Simulation summary

Compound & Space group & Case & experiment & Theory & Remark & Highest optical phonon frequency at Γ [cm⁻¹] \\
\hline
Zr2S3Te & P3m1, No. 156 & - & - & rVV10 & without LO-TO splitting & 314 \\
AsCl2Br & P1, No. 1 & at 6 GPa & - & DFT (LDA) & without LO-TO splitting & 330 \\
ScAl4As5 & I-4, No. 82 & - & - & DFT-r2SCAN & without LO-TO splitting & 344 \\
TiNbV4 & F-43m, No. 216 & on the lattice of TiNbCr4 & - & DFT-PBEsol & without LO-TO splitting & 420 \\
NiGeO3 & R3c, No. 161 & - & - & rigid-ion Morse (force field) & not the ground state; without LO-TO splitting & 898 \\
WSi5C6 & P3m1 & - & - & GFN1-xTB (tight binding) & without LO-TO splitting & 785 \\
MgO & Fm-3m & +0.5% uniaxial strain along [111] & unstrained MgO (rocksalt, Fm-3m): highest zone-centre phonon 401 cm⁻¹ (powder, IR absorption) & DFT-r2SCAN & without LO-TO splitting & 404 \\
HgZn2Te3 & C222_1, No. 20 & - & - & DFT-r2SCAN & without LO-TO splitting & 183 \\
SrNiSi & P4/nmm, No. 129 & -1% biaxial strain in the (001) plane & - & CHGNet 0.3.0 (machine-learned potential) & doubtful: it relaxed to a cell whose proportions differ from the given one's by over 8%; without LO-TO splitting & 275 \\
tin dioxide & Ibam, No. 72 & at 6 GPa & SnO2 (rutile, P42/mnm) at ambient pressure: highest zone-centre phonon 777 cm⁻¹ (single crystal, B2g mode) & DFT (LDA) & without LO-TO splitting & 679 \\
LaPtAl4Ge2 & R-3m, No. 166 & on the lattice of LaNiAl4Ge2 & - & SevenNet-l3i5 (machine-learned potential) & without LO-TO splitting & 284 \\
RuNiGaSi & Pmmm, No. 47 & - & - & DFT-PBEsol & without LO-TO splitting & 328 \\
PdSe2Br2Cl4 & P-1, No. 2 & at 6 GPa & - & rVV10 & doubtful: the cells may differ in a second way, such as a distortion that only some of them made, so their differences needn't come from the stated change; without LO-TO splitting & 372 \\
WRuNi2 & P4/mmm & - & - & HISS & without LO-TO splitting & 271 \\
Y5InN6 & P2/m, No. 10 & +0.8% biaxial strain in the (010) plane & - & DFT-r2SCAN & without LO-TO splitting & 573 \\
Cu3Au-type MnNi3 & - & +1.6% biaxial strain in the (001) plane, other dimensions held & - & MEAM (force field) & without LO-TO splitting & 300 \\
AgBiOSe & P4/nmm & +3% biaxial strain in the (110) plane, other dimensions held & - & DFT-PBEsol & without LO-TO splitting & 386 \\
V2Pd8NiRu & C2/m, No. 12 & +1.6% uniaxial strain along [010] & - & DFT-r2SCAN & without LO-TO splitting & 240 \\
GeAs2S4 & R-3m & - & - & DFT (LDA) & without LO-TO splitting & 328 \\
GaSc3N3As & P3m1, No. 156 & - & - & PET-OMAD-S (machine-learned potential) & doubtful: it relaxed to a cell whose proportions differ from the given one's by over 8%; without LO-TO splitting & 642 \\
Ti3Cu2 & I4/mmm, No. 139 & - & - & optPBE-vdW & without LO-TO splitting & 284 \\
L12 MnPt3 & Pm-3m, No. 221 & -1% biaxial strain in the (111) plane & - & DFT-r2SCAN & without LO-TO splitting & 217 \\
L10 VPt & - & +2% uniaxial strain along [001], other dimensions held & - & optB88-vdW & without LO-TO splitting & 205 \\
Cs2NaCaF6 & Fm-3m, No. 225 & at 6 GPa & - & DFT-HSE06 & without LO-TO splitting & 445 \\
Cu2SiS2Se & Imm2, No. 44 & - & - & DFT-r2SCAN & without LO-TO splitting & 542 \\
Sn5Si7 & Cm, No. 8 & at 1.5 GPa & - & PET-OMAD-S (machine-learned potential) & without LO-TO splitting & 477 \\
Hf2ZrS3Se3 & P3m1, No. 156 & at 1 GPa & - & MACE-MPA-0+D3(BJ) (machine-learned potential) & without LO-TO splitting & 323 \\
Sr3InO & Pm-3m, No. 221 & +2% biaxial strain in the (001) plane & - & SevenNet-l3i5 (machine-learned potential) & without LO-TO splitting & 242 \\
orthorhombic copper germanide & - & +1.5% biaxial strain in the (001) plane & - & DFT-PBEsol & without LO-TO splitting & 230 \\
AgRbK2OI2 & I4mm, No. 107 & - & - & DFT-r2SCAN & without LO-TO splitting & 481 \\
LaBiO2Br2 & P4mm & - & - & PET-OMAD-S (machine-learned potential) & doubtful: it relaxed to a cell whose proportions differ from the given one's by over 8%; without LO-TO splitting & 483 \\
Mg3Sc2Ru & P4/mmm, No. 123 & - & - & DFT-r2SCAN & without LO-TO splitting & 295 \\